{"compound": "ScCu2InO4", "space_group": "P-3m1", "system": "-1.5% biaxial strain in the (0001) plane", "method": "MACE-MPA-0 (machine-learned potential)", "ΔE vs. the undeformed cell [meV atom⁻¹]": 4.044, "average in-plane stress (tensile positive) [GPa]": -3.247}
{"compound": "hexagonal close-packed zinc", "method": "DFT (PBEsol)", "a [Å]": 2.609, "unit-cell parameter c [Å]": 4.797, "density ρ [g/cm^3]": 7.676, "mean nearest-neighbour distance [Å]": 2.609, "shortest center-to-vertex distance in the Zn coordination polyhedron [Å]": 2.609, "maximum distance from Zn to its first-shell neighbors [Å]": 2.832, "measured": "a = 2.665, c = 4.946 Å (hexagonal), density 7130 kg/m³, or 7.13 g/cm³ (293 K)"}
{"compound": "AlB3As4", "space_group": "P-43m", "system": "-1.5% biaxial strain in the (001) plane", "method": "DFT (PBEsol)", "reciprocal of the direction-averaged inverse hole effective mass [m₀]": 0.224, "ΔE vs. the undeformed cell [meV atom⁻¹]": 5.429, "average in-plane stress (tensile positive) [GPa]": -3.521}
{"compound": "BrPZn2", "space_group": "R3m, #160", "method": "PBE+D3(BJ)", "remark": "doubtful", "G_VRH [GPa]": 13.48, "VRH-averaged elastic modulus E [GPa]": 36.04, "elastic constant C11 [GPa]": 93.31, "elastic constant C12 [GPa]": 51.53, "elastic constant C13 [GPa]": 11.25, "elastic constant C33 [GPa]": 42.29}
{"compound": "FeS", "space_group": "P4/nmm", "system": "+1.6% biaxial strain in the (001) plane, other dimensions held", "method": "DFT (LDA)", "mean density of states in a window of roughly ±0.2 eV centred on EF [states/eV per atom]": 0.542, "⟨vF⟩ [10⁵ m/s]": 2.919, "ΔE vs. the undeformed cell [meV atom⁻¹]": 6.523, "average in-plane stress (tensile positive) [GPa]": 4.291}
{"compound": "PbSnO3", "space_group": "Amm2", "method": "GW (G0W0@PBE)", "calculated VBM–CBM gap [eV]": 1.88, "measured": "PbSnO3 (Fd-3m): band gap 2.8 eV (powder, UV-vis diffuse reflectance)"}
{"compound": "Ti-W compound TiW", "space_group": "Cmmm, #65", "method": "DFT (PBE)", "mean density of states in a window of roughly ±0.2 eV centred on EF [states/eV per atom]": 1.402, "⟨vF⟩ [10⁵ m/s]": 3.967}
{"compound": "ordered Zr0.25Ti0.75O2", "space_group": "P-4m2, #115", "system": "external pressure of 16 GPa", "method": "DFT (LDA)", "atomic volume [Å^3/atom]": 10.9}
{"compound": "beta-molybdenum disilicide", "space_group": "P6_222, #180", "system": "uniaxial strain ε = +1.6% along [1-100]", "method": "HSEsol", "calculated smallest direct gap [eV]": 1.011}
{"compound": "ordered Si0.5Ge0.5O2", "space_group": "Cmmm, #65", "system": "-2.25% isotropic strain within the (001) plane", "method": "rigid-ion Morse (force field)", "atomic volume [Å^3/atom]": 8.6}
{"compound": "zinc aluminate", "system": "2D slab", "method": "HSE06@PBE", "CBM depth below vacuum [eV]": 2.51}
{"compound": "InSi", "space_group": "Fm-3m, #225", "method": "PET-MAD-S 1.6 (machine-learned potential)", "atomic volume [Å^3/atom]": 22.0}
{"compound": "CuLi2Sb (copper lithium antimonide)", "space_group": "Fm-3m, #225", "system": "constrained to the NaLi2Sb lattice", "method": "SCAN", "magnetization M [μB/atom]": 0.00}
{"compound": "ordered Sn0.5Si0.5O2", "space_group": "P6_3, #173", "method": "LDA+U", "atomic volume [Å^3/atom]": 17.7}
{"compound": "TiWO5", "space_group": "Amm2", "system": "-3.6% biaxial strain in the (001) plane", "method": "PET-OMat-S (machine-learned potential)", "ΔE vs. the undeformed cell [meV atom⁻¹]": 61.12, "average in-plane stress (tensile positive) [GPa]": -18.52}
{"compound": "MgZn5Te6 (magnesium zinc telluride)", "space_group": "Pmm2, #25", "method": "HSE06@PBE", "calculated VBM–CBM gap [eV]": 2.28}